Computed values

HISS gives Ni3CuAl2 in No. 156 (+2.4% biaxial strain in the (11-20) plane) a density of states within about 0.2 eV of the Fermi energy of 0.362 states/eV per atom, an energy difference ΔE with respect to the unstrained lattice of 11.20 meV atom⁻¹ and an average in-plane normal stress (+ tensile, − compressive) of 6.060 GPa.

DFT (LDA) gives Ta2Sn3Se10 in No. 164 (remark: doubtful: it includes the strain energy of another functional's geometry) a ΔH_f of -0.47 eV per atom.

DFT-PBEsol gives USSe in No. 62 (+1% uniaxial strain along [100]) a volume of 20.5 Å³ per atom.

PET-OMAD-S (machine-learned potential) gives TaVSi2As2 in No. 99 an elastic constant C44 of 109.4 GPa, a polycrystalline Poisson's ratio ν (Hill average) of 0.222, a polycrystalline longitudinal sound velocity of 6.071 km/s, a v_t (polycrystal) of 3.631 km/s and a Debye temperature from elastic constants of 485.5 K.

MACE-MPA-0 (machine-learned potential) predicts that Sc3TaCo4 in No. 123 has a lowest zone-center optical phonon frequency (negative if imaginary) of 59.16 cm-1.

r2SCAN+D3(BJ) gives W2MoSe6 in P-6m2 (at 2 GPa) a directional harmonic mean hole mass ⟨1/m_h*⟩⁻¹ of 0.841 m_0.

vdW-DF gives Ta2CoZn in No. 123 a density of states within about 0.2 eV of the Fermi energy of 0.758 states/eV per atom and an average electron speed at the Fermi level of 3.272 10⁵ m/s.

PET-OMat-S+D3(BJ) (machine-learned potential) predicts that Bi3InS2Te4 in No. 160 has an elastic constant C44 of 18.04 GPa and a polycrystalline Poisson's ratio ν (Hill average) of 0.310.

EAM (force field) gives MgTiFe4 in No. 216 (+0.5% uniaxial strain along [111]) an energy difference ΔE with respect to the unstrained lattice of 0.227 meV atom⁻¹ and a uniaxial stress (+ tensile, − compressive) of 1.029 GPa.

PET-OMat-S+D3(BJ) (machine-learned potential) predicts that Bi3SbSeTe5 in No. 160 (+2% biaxial strain in the (0001) plane) has a volume of 32.9 Å³ per atom.

MACE-MPA-0 (machine-learned potential) predicts that CoNi3TaGe in P3m1 has a volume of 12.4 Å³ per atom.

DFT-PBEsol gives Ba2SrTa2O8 in R-3m (on the lattice of Ba2SrV2O8) a directional harmonic mean hole mass ⟨1/m_h*⟩⁻¹ of 1.777 m_0.

DFT (r2SCAN) gives beta-oxygen in No. 166 a highest spin magnetic moment among all atomic sites of 0.653 μB.

r2SCAN+D4 predicts that SbS in No. 164 (+1% biaxial strain in the (0001) plane) has a volume of 26.0 Å³ per atom.

DFT-PBEsol predicts that Mn5PtPdNi3 in Amm2 has a ΔH_f of 0.00 eV per atom.

r2SCAN+D3(BJ) gives ordered Ga0.5Al0.5Se in No. 187 (-3% biaxial strain in the (0001) plane) a photon energy at which the absorption coefficient reaches 10 μm⁻¹ of 3.116 eV, a R(589 nm) of 23.76 %, a real refractive index (589 nm) of 2.902, an extinction coefficient κ (λ = 589 nm) of 0.000, a real refractive index (193 nm) of 2.054 and an extinction coefficient κ (λ = 193 nm) of 2.256.

As measured, LaNi2AsN (Cmcm) has a band gap of 0 eV (metallic, no gap). DFT (r2SCAN) predicts that LaNi2AsN in No. 63 has a calculated energy gap of 0.00 eV.

DFT (LDA) gives MnWC2 in P63/mmc a calculated energy gap of 0.00 eV.

When HfSiO4 (amorphous) is measured, the band gap is 6.0 eV. hybrid DFT (HSE06) gives HfSiO4 in F-43m a calculated energy gap of 6.28 eV.

PET-OMat-S (machine-learned potential) gives Y3PdAg2 in No. 123 a polycrystalline shear modulus in the Voigt-Reuss-Hill approximation of 20.21 GPa, a Young's modulus (Voigt–Reuss–Hill average) of 55.21 GPa, an elastic constant C11 of 83.03 GPa, an elastic constant C12 of 58.11 GPa, an elastic constant C13 of 62.58 GPa and an elastic constant C33 of 87.28 GPa.

MACE-MPA-0 (machine-learned potential) gives In2CuTiS4 in No. 38 (remark: without LO-TO splitting) a maximum zone-center phonon frequency (no LO-TO splitting) of 389 cm-1.

DFT (r2SCAN) predicts that CeCoGeH in No. 129 (-2.4% biaxial strain in the (110) plane) has a relative change in the (110) interplanar spacing of 1.425 %.

DFT (LDA) predicts that sodium hydrosulfide in No. 26 (remark: doubtful) has a directional harmonic mean hole mass ⟨1/m_h*⟩⁻¹ of 1.409 m_0.

hybrid DFT (HSE06) predicts that KZnP in No. 187 has a compression modulus of 39 GPa.